Calculated properties

In₃Al₂P₂As₃ (R3m), (0001) plane strained biaxially by +0.5% | B3LYP | calculated band gap 1.2 eV
Cu₂CdSiSTe₂Se (Cm), under +3.6% shear between [100] and [010] | HSE06 | calculated band gap 1.3 eV
Nb₂W₂CN (I4̄m2) | LDA | calculated band gap 0.0 eV
RbCsTe (P4/nmm) | HSE06 | calculated band gap 2.3 eV
Cu₃O (P3̄1m), at 12 GPa | vdW-DF-C09 | calculated band gap 0.0 eV
Cs₄OCl₂ (I4/mmm) | HSE06 | calculated band gap 1.7 eV
GaAlAsSb (R3m), (0001) plane strained biaxially by -1% | MGGAC | calculated band gap 0.7 eV
Mg₂CdHgSe₄ (Pm) | r2SCAN | calculated band gap 1.3 eV
ordered BaGa₀.₅Al₀.₅ (R3m) | rVV10+SOC | calculated band gap 0.0 eV
VRu (P4/nmm) | HSE06 | calculated band gap 0.0 eV; vs experiment: VRu (CsCl type, Pm-3m): band gap = 0 eV (a metal, no gap)
Mg₃Pt₂CuGa₃ (P6̄2m) | HSE06 | calculated band gap 0.0 eV
LiTiPtGa (F4̄3m) | PBEsol | calculated band gap 1.1 eV
TiAg (P3̄m1), (4,4) superlattice | HSE06 | calculated band gap 0.0 eV
SeO2 (Aea2) | HISS+SOC | calculated band gap 3.1 eV
sodium germyl (NaGeH₃) (P2₁/m) | HSE06 | calculated band gap 3.4 eV
AgGaGeSe₄ (I4̄), same cell size and shape as AgGaSiSe₄ | HISS | calculated band gap 2.7 eV; vs experiment: unstrained AgGaGeSe4 (tetragonal): band gap = 2.27 eV
Cs₂Na₂TiTe₄ (C222) | r²SCANh | calculated band gap 2.3 eV
cadmium gallium oxide (CdGa₂O₄) (P4̄2m) | r²SCAN0 | calculated band gap 4.2 eV; vs experiment: CdGa2O4 (Fd-3m): band gap = 3.5 eV (powder, diffuse reflectance)
Li₂YBiTe₄ (P2/m) | rev-vdW-DF2 | calculated band gap 1.1 eV
B11 TiCu, under +3% shear between [100] and [001] | PBEsol | calculated band gap 0.0 eV
Ca₂PdH₄ (I4/mmm) | r²SCAN0 | calculated band gap 1.4 eV
MoTiCN (R3m), at 7.5 GPa | HSE06 | calculated band gap 0.0 eV
Zr3Ru2NbN6 (P3m1) | PBEsol | calculated band gap 0.0 eV
Mg₂LaZnHg (Cmcm) | optB86b-vdW | calculated band gap 0.0 eV